{"compound": "RhNi4", "space_group": "No. 87", "system": "(100) surface, film thickness 8.4 Å", "method": "r2SCAN", "magnetic moment [μB/atom]": 0.85}
{"compound": "ordered Co2VSi1.5Ge0.5", "space_group": "No. 38", "method": "r2SCAN+rVV10", "magnetic moment [μB/atom]": 0.53}
{"compound": "WV2O6", "space_group": "P42/mnm", "system": "(001) surface, 4.3 Å film", "method": "BEEF-vdW", "magnetic moment [μB/atom]": 0.44}
{"compound": "Lu4Sc2IrO12", "space_group": "No. 1", "method": "optB88-vdW", "magnetic moment [μB/atom]": 0.16}
{"compound": "RuCoCu2", "space_group": "No. 123", "method": "HSE06", "magnetic moment [μB/atom]": 0.83}
{"compound": "CsKMnCl4Br2", "space_group": "No. 119", "method": "PBEsol", "magnetic moment [μB/atom]": 0.33}
{"compound": "IrCo3Ni", "space_group": "No. 160", "system": "(11-20) surface, film thickness 3.8 Å", "method": "r2SCAN", "magnetic moment [μB/atom]": 1.41}
{"compound": "Cr2Rh3Pt4", "space_group": "No. 12", "system": "(100) surface, film thickness 8.1 Å", "method": "TM", "remark": "not the ground state; doubtful", "magnetic moment [μB/atom]": 0.41}
{"compound": "tetrataenite (FeNi)", "method": "HSE06", "magnetic moment [μB/atom]": 1.80, "experiment": "FeNi (alloy, Fm-3m): saturation moment per atom = 1.64 μB (magnetic induction)"}
{"compound": "CoPt5", "space_group": "No. 123", "system": "(101) surface, film thickness 10.6 Å", "method": "LDA", "magnetic moment [μB/atom]": 0.48}
{"compound": "CoNi3", "space_group": "No. 123", "system": "(110) surface, film thickness 5.2 Å", "method": "r2SCAN", "magnetic moment [μB/atom]": 1.05}
{"compound": "U2Ir2In", "space_group": "No. 127", "method": "r2SCAN", "magnetic moment [μB/atom]": 0.70}
{"compound": "ordered EuZn2Si0.5Ge1.5", "space_group": "No. 38", "method": "PBEsol", "magnetic moment [μB/atom]": 1.38}
{"compound": "Fe5Ni7", "space_group": "Cmmm", "method": "PBEsol", "magnetic moment [μB/atom]": 1.40}
{"compound": "BaVF6", "space_group": "No. 166", "method": "PBEsol", "magnetic moment [μB/atom]": 0.12}
{"compound": "Sc4Ru3Fe", "space_group": "No. 139", "system": "(100) surface, film thickness 11.2 Å", "method": "HSE06", "magnetic moment [μB/atom]": 0.43}
{"compound": "VMn2Zn", "space_group": "No. 123", "system": "(110) surface, film thickness 4.1 Å", "method": "PBEsol", "remark": "doubtful", "magnetic moment [μB/atom]": 0.88}
{"compound": "Ba2VS4", "space_group": "No. 11", "method": "PBEsol", "magnetic moment [μB/atom]": 0.14}
{"compound": "V2CdCl6", "space_group": "C2/m", "system": "sheet, 1 layer", "method": "HISS", "remark": "not the ground state", "magnetic moment [μB/atom]": 0.67}
{"compound": "Ti3IrCo2", "space_group": "No. 164", "system": "(10-10) surface, film thickness 11.0 Å", "method": "vdW-DF-cx", "magnetic moment [μB/atom]": 0.09}
{"compound": "PrMn2Ge2", "space_group": "No. 139", "method": "BLYP+U", "magnetic moment [μB/atom]": 1.21, "experiment": "saturation moment per atom = 0.78 μB (ThCr2Si2 type, powder, 4.2 K, at 20 kOe, Faraday method)"}
{"compound": "ZrVN2", "space_group": "No. 123", "method": "HSEsol", "magnetic moment [μB/atom]": 0.50}
{"compound": "UPt3", "space_group": "P63/mmc", "system": "(0001) surface, 9.9 Å film", "method": "PBEsol+SOC", "remark": "doubtful", "magnetic moment [μB/atom]": 0.26}
{"compound": "MnFe2Ni3", "space_group": "No. 123", "system": "(101) surface, film thickness 4.8 Å", "method": "HSE06", "magnetic moment [μB/atom]": 2.14}
{"compound": "InMnF3", "space_group": "Ama2", "system": "(100) surface, 6.1 Å film", "method": "r2SCAN", "remark": "not the ground state", "magnetic moment [μB/atom]": 1.00}
{"compound": "MgVN2", "space_group": "No. 166", "method": "r2SCAN+SOC", "magnetic moment [μB/atom]": 0.24}
{"compound": "Sc4TiMnNi6", "space_group": "No. 164", "method": "LDA", "magnetic moment [μB/atom]": 0.22}
{"compound": "TiRuFeGe", "space_group": "F-43m", "system": "(110) surface, 4.2 Å film", "method": "LDA", "magnetic moment [μB/atom]": 0.19}
{"compound": "WMoVSe6", "space_group": "No. 8", "system": "nanosheet, 1-layer", "method": "rVV10", "magnetic moment [μB/atom]": 0.11}
{"compound": "tricobalt tetraselenide (Co3Se4)", "space_group": "No. 12", "method": "SCAN", "magnetic moment [μB/atom]": 0.20}
{"compound": "Fe4Pt2Pd2Ni", "system": "(100) thin film, with a thickness of about 11 Å, orientation given in the ordered crystal's own axes", "method": "rMS-RPBEl", "magnetic moment [μB/atom]": 1.61}
{"compound": "L12 trinickel aluminide", "system": "(311) surface, film thickness 5.3 Å", "method": "HSE06", "magnetic moment [μB/atom]": 0.43}